Simulation summary

According to HSE06, Cu2CdSnSeTe3 (Cm) (-2% uniaxial strain along [100]) has a theoretical bandgap of 0.57 eV. At the HSE06 level, tetragonal TaAl8 (I4/mmm) (in the unit cell of CrAl8) shows a theoretical bandgap of 0.00 eV. At the HSE12s level, hexagonal Rh5Pt (P-62m) shows a theoretical bandgap of 0.00 eV. At the B1WC level, orthorhombic InGaS2Se (Cmc2_1) shows a theoretical bandgap of 2.33 eV. In experiments on P (black phosphorus (orthorhombic), Cmce), the band gap is 0.33 eV (4.4 K, scanning tunneling spectroscopy). According to PBEsol+D3(BJ), orthorhombic P (Pmna) has a theoretical bandgap of 0.00 eV. At the LDA level, monoclinic Cd2Sn2PSb3 (C2) ((001)-plane biaxial strain: +1.2%) shows a theoretical bandgap of 0.00 eV. At the r2SCAN+D3(BJ) level, triclinic C24H18N6 (P-1) shows a theoretical bandgap of 0.20 eV. According to r2SCAN, monoclinic Hg6S2Se3Te (Pm) has a theoretical bandgap of 0.00 eV. According to GW (G0W0 from PBE), Al5InP2As4 (P3m1) (-1% uniaxial strain along [1-100]) has a theoretical bandgap of 1.25 eV. At the PBEsol+DMFT level, rhombohedral OsCuO3 (R-3) shows a theoretical bandgap of 0.00 eV. At the PBEsol+DMFT level, TaRuCoAl (Pmmm) shows a theoretical bandgap of 0.00 eV. According to PBEsol, monoclinic VFe2Pt2 (C2/m) (ε_[010] = +2%, uniaxial) (remark: doubtful) has a theoretical bandgap of 0.00 eV. When InGaZnO4 (R-3m) is measured, the band gap is 3.27 eV (powder, optical gap). According to MGGAC, rhombohedral InGaZnO4 (R3m) has a theoretical bandgap of 1.96 eV. At the HSE06+D3(BJ) level, triclinic C12H14Cl4N4O2Pt (P-1) (at 6 gigapascals) shows a theoretical bandgap of 2.66 eV. At the r2SCAN level, tetragonal V4Mo3Mn (P4/mmm) shows a theoretical bandgap of 0.00 eV. At the LDA level, tetragonal Pb3CdSe4 (I4/mmm) shows a theoretical bandgap of 0.00 eV. According to GLLB-SC, monoclinic Hf4ZrTiN4O6 (Cm) (at 2 gigapascals) has a theoretical bandgap of 3.84 eV. Experiment gives Cu3VO4 (I-42m) an optical gap of 1.17 eV (roughly, at an unstated temperature, by diffuse reflectance, on a powder). At the r2SCANh level, tetragonal Cu3VO4 (I-42m) shows a theoretical bandgap of 1.32 eV. According to LDA, hexagonal YGaGe (P6_3/mmc) (in the unit cell of YSiGe) has a theoretical bandgap of 0.00 eV. At the HSEsol level, orthorhombic Nb2Pd2GeSi (Pmc2_1) shows a theoretical bandgap of 0.00 eV. At the PBEsol level, cubic Cs2LiScCl6 (Fm-3m) shows a theoretical bandgap of 3.80 eV. According to mBEEF, monoclinic IrPtCo6Si4 (Pm) has a theoretical bandgap of 0.00 eV. According to HSE06, orthorhombic CrCo2 (Cmcm) has a theoretical bandgap of 0.00 eV. According to r2SCAN+rVV10, rhombohedral MgZnPbTiO6 (R3) (in the unit cell of MgZnPbMnO6) has a theoretical bandgap of 2.29 eV.